Compound	Space group	Case	lab value	Method	Remark	Highest-frequency Γ mode without LO–TO splitting [cm⁻¹]
MgSn4S5	R-3m, #166	in the unit cell of Pb4MgS5	-	r2SCAN	without LO-TO splitting	260
HfGa2CdO6	P-3m1, #164	-	-	rVV10	without LO-TO splitting	740
AlHfC2	P4/mmm, #123	-	-	HSE06	without LO-TO splitting	660
WVNb	P3m1, #156	-	-	PBEsol	without LO-TO splitting	237
Al2CuRh	P4/mmm, #123	-	-	r2SCAN	without LO-TO splitting	336
LiI	P-3m1	-1% uniaxial strain along [1-100]	LiI (Fm-3m): highest zone-centre phonon = 144 cm⁻¹ (film, far-infrared transmission)	HSE06+D3	without LO-TO splitting	293
InAl3P3Sb	P3m1	-	-	PBEsol	without LO-TO splitting	441
Al2TlIn2Sb5	Imm2, #44	at 6 GPa	-	LDA	without LO-TO splitting	353
YLa2O3	P-3m1, #164	under biaxial strain of +1.2% in the (0001) plane	-	MACE-MPA-0 (machine-learned potential)	without LO-TO splitting	328
SnAg2BaS2Se2	C2, #5	under biaxial strain of -2% in the (001) plane	-	PBEsol	without LO-TO splitting	333
MnCoO3	R3, #146	in the unit cell of CoNbO3	-	r2SCAN	doubtful: the run may have ended in a false, metastable or unconverged electronic or spin state; without LO-TO splitting	518
TaSi5C6	P3m1, #156	-	-	PET-OMAD-S (machine-learned potential)	without LO-TO splitting	873